Computed values

rev-vdW-DF2 predicts that SnGe₃Se₄ (space group Pm) has a cell parameter a of 4.416 Å, a b lattice parameter of 3.963 Å, a length of lattice vector c of 11.21 Å, a density ρ of 5.521 g/cm³, a mean NN distance of 2.614 Å and an angle β between the conventional lattice vectors a and c of 90.41 °. PBEsol gives Sr₄AuInN₂ (space group Amm2) (uniaxial strain ε = +2.4% along [100]) a cell parameter a of 5.355 Å, a b lattice parameter of 3.704 Å, a length of lattice vector c of 19.68 Å, a density ρ of 5.872 g/cm³, a mean NN distance of 2.634 Å and a shortest center-to-vertex distance in the In coordination polyhedron of 2.927 Å. LDA gives AlIn₃P₄ (space group P-43m) a cell parameter a of 5.729 Å, a density ρ of 4.374 g/cm³ and a mean NN distance of 2.429 Å. PBEsol predicts that MgAg₂SiS₄ (space group I-4) has a cell parameter a of 5.604 Å, a length of lattice vector c of 10.72 Å, a density ρ of 3.910 g/cm³ and a mean NN distance of 2.270 Å. As measured, W (Im-3m) has a = 3.17 Å (bcc, 298 K) and a density of 19.3 g/cm³ (bcc, wire). PBEsol gives W (space group Im-3m) a cell parameter a of 3.156 Å, a density ρ of 19.41 g/cm³ and a mean NN distance of 2.734 Å. r2SCAN predicts that Cd₄Se₂STe (space group Pmm2) (uniaxial strain ε = -1.5% along [100]) has a cell parameter a of 4.307 Å, a b lattice parameter of 8.756 Å, a length of lattice vector c of 6.213 Å, a density ρ of 5.438 g/cm³, a mean NN distance of 2.626 Å and a shortest center-to-vertex distance in the Se coordination polyhedron of 2.656 Å. As measured, NaCuHfSe3 (Pnma) has a = 13.46, b = 3.828, c = 10.247 Å (diffraction, on the paper's own axes). PBEsol gives NaCuHfSe3 (space group Pnma) (+3.6% uniaxial strain along [001]) a cell parameter a of 13.28 Å, a b lattice parameter of 3.773 Å, a length of lattice vector c of 10.52 Å, a density ρ of 6.327 g/cm³, a mean NN distance of 2.596 Å and a shortest center-to-vertex distance in the Se coordination polyhedron of 2.428 Å. PBE+U predicts that Rb2Fe2Si2O7 (space group P-31m) has a cell parameter a of 5.272 Å and a length of lattice vector c of 6.801 Å. PBE gives Co₃Ni₁₁As₄P₃ (space group P-6) a cell parameter a of 9.407 Å and a length of lattice vector c of 3.297 Å. PBE gives HgZnTe₂ (space group P-4m2) (uniaxial strain ε = -4.5% along [001]) a cell parameter a of 4.593 Å, a length of lattice vector c of 6.143 Å, a density ρ of 6.677 g/cm³, a mean NN distance of 2.726 Å, a shortest center-to-vertex distance in the Te coordination polyhedron of 2.688 Å and a maximum distance from Te to its first-shell neighbors of 2.843 Å. r2SCAN predicts that Co₇Ni (space group Pmm2) has a cell parameter a of 4.001 Å, a b lattice parameter of 4.948 Å, a length of lattice vector c of 4.285 Å, a density ρ of 9.225 g/cm³, a mean NN distance of 2.455 Å and a shortest center-to-vertex distance in the Ni coordination polyhedron of 2.455 Å. Measurements on unstrained Pt2Si (β, Fe2P type, P-62m) find a = 6.436, c = 3.569 Å and a density of 16.271 g/cm³ (X-ray density). PBEsol predicts that hexagonal Pt₂Si (uniaxial strain ε = +1.5% along [1-100]) has a cell parameter a of 6.553 Å, a length of lattice vector c of 3.522 Å, a density ρ of 16.09 g/cm³, a mean NN distance of 2.416 Å, a shortest center-to-vertex distance in the Si coordination polyhedron of 2.364 Å and a maximum distance from Si to its first-shell neighbors of 2.535 Å. PBEsol predicts that Cd₂Zn₂S₃Se (space group P3m1) (ε_biax = +0.5% in the (0001) plane) has a cell parameter a of 4.003 Å, a length of lattice vector c of 26.28 Å, a density ρ of 4.833 g/cm³, a mean NN distance of 2.403 Å, a shortest center-to-vertex distance in the S coordination polyhedron of 2.308 Å and a maximum distance from S to its first-shell neighbors of 2.506 Å. LDA predicts that Ti₄HfCN₄ (space group R3m) has a cell parameter a of 3.016 Å, a length of lattice vector c of 36.80 Å, a density ρ of 7.527 g/cm³, a mean NN distance of 2.120 Å, a shortest center-to-vertex distance in the C coordination polyhedron of 2.111 Å and a maximum distance from C to its first-shell neighbors of 2.115 Å. PBE+D3(BJ) gives TaW2SnSe3S5 (space group P3m1) (+2.4% biaxial strain in the (0001) plane) a cell parameter a of 3.394 Å, a shortest center-to-vertex distance in the W coordination polyhedron of 2.452 Å and a maximum distance from W to its first-shell neighbors of 2.567 Å. r2SCAN gives Cd₂HgSeTe₂ (space group P3m1) a cell parameter a of 4.562 Å, a length of lattice vector c of 11.10 Å, a density ρ of 6.306 g/cm³, a mean NN distance of 2.750 Å, a shortest center-to-vertex distance in the Te coordination polyhedron of 2.817 Å and a maximum distance from Te to its first-shell neighbors of 2.841 Å.